Simulation summary

SnSr2O4 (space group Pbam) by r²SCAN => elastic shear modulus 57 GPa, modulus of elasticity 148 GPa
GaCaH5 (space group P21) by r²SCAN => elastic shear modulus 11 GPa, modulus of elasticity 26 GPa
Bi4Nd5Te (space group I4/m) by r2SCAN+rVV10 => elastic shear modulus 35 GPa, modulus of elasticity 87 GPa
Ru16AuSi15 (space group Fm-3m) by r²SCAN => elastic shear modulus 99 GPa, modulus of elasticity 264 GPa
AlScCO (space group R-3m) by r2SCAN+rVV10 => elastic shear modulus 131 GPa, modulus of elasticity 318 GPa
Sc3Al5O12 (space group Ia-3d) by LDA => elastic shear modulus 111 GPa, modulus of elasticity 282 GPa
IrNi3La4 (space group Pmm2) by LDA => elastic shear modulus 19 GPa, modulus of elasticity 54 GPa
NbWB2 (space group Amm2) by r2SCAN+rVV10 => elastic shear modulus 212 GPa, modulus of elasticity 520 GPa
Ag2BeSiTe4 (space group I-42m) by r2SCAN+rVV10 => elastic shear modulus 18 GPa, modulus of elasticity 48 GPa
Ru3NiGd2 (space group R-3m) by r²SCAN => elastic shear modulus 38 GPa, modulus of elasticity 106 GPa
NbTiB2 (space group Amm2) by r2SCAN+rVV10 => elastic shear modulus 201 GPa, modulus of elasticity 475 GPa
TiScGe4 (space group Amm2) by r²SCAN => elastic shear modulus 71 GPa, modulus of elasticity 171 GPa
InDy2Se (space group Cmcm) by r²SCAN => elastic shear modulus 39 GPa, modulus of elasticity 99 GPa
Mg2LaSb2 (space group P-3m1) by r2SCAN+rVV10 => elastic shear modulus 28 GPa, modulus of elasticity 72 GPa
ZnTi6N4 (space group Cmcm) by r²SCAN => elastic shear modulus 128 GPa, modulus of elasticity 320 GPa
MnV2O5 (space group Cmcm) by r2SCAN+U => elastic shear modulus 30 GPa, modulus of elasticity 83 GPa
Bi8Ga15MnP8 (space group C2) by r2SCAN+rVV10 => elastic shear modulus 32 GPa, modulus of elasticity 82 GPa
Sn4Ni3 (space group C2/m) by GGA-PBEsol => elastic shear modulus 55 GPa, modulus of elasticity 143 GPa; vs measured: shear modulus = 50 GPa (293 K, from Young's modulus and Poisson's ratio measured in compression), Young's modulus = 148 GPa (nanoindentation)
Mn3Cu2O8 (space group C2/m) by r²SCAN => elastic shear modulus 76 GPa, modulus of elasticity 196 GPa
CdBaO2 (space group Pnma) by r²SCAN => elastic shear modulus 40 GPa, modulus of elasticity 105 GPa
MnLaGe2 (space group P21/m) by r²SCAN => elastic shear modulus 28 GPa, modulus of elasticity 75 GPa
In2CdGeAs4 (space group I-42m) by r²SCAN => elastic shear modulus 30 GPa, modulus of elasticity 76 GPa
InCu2Ca (space group Pmma) by r²SCAN => elastic shear modulus 33 GPa, modulus of elasticity 86 GPa
Zn23Gd6 (space group Fm-3m) by r2SCAN+rVV10 => elastic shear modulus 47 GPa, modulus of elasticity 120 GPa
double perovskite ScNaCs2Cl6 by r2SCAN+rVV10 => elastic shear modulus 16 GPa, modulus of elasticity 39 GPa
Cr4SiS8 (space group F-43m) by r²SCAN => elastic shear modulus 38 GPa, modulus of elasticity 96 GPa
PdAg2 (space group C2/m) by r²SCAN => elastic shear modulus 40 GPa, modulus of elasticity 108 GPa
CoTaSi (space group Pnma) by r²SCAN => elastic shear modulus 150 GPa, modulus of elasticity 377 GPa
1T-PtSe2 (space group P-3m1) by r2SCAN+D4 => elastic shear modulus 28 GPa, modulus of elasticity 69 GPa
BeGeP2 (space group I-42d) by r²SCAN => elastic shear modulus 71 GPa, modulus of elasticity 169 GPa
SnAg2Sc (space group P4/mmm) by r²SCAN => elastic shear modulus 35 GPa, modulus of elasticity 93 GPa
W2AlB2 (space group Cmmm) by r²SCAN => elastic shear modulus 154 GPa, modulus of elasticity 388 GPa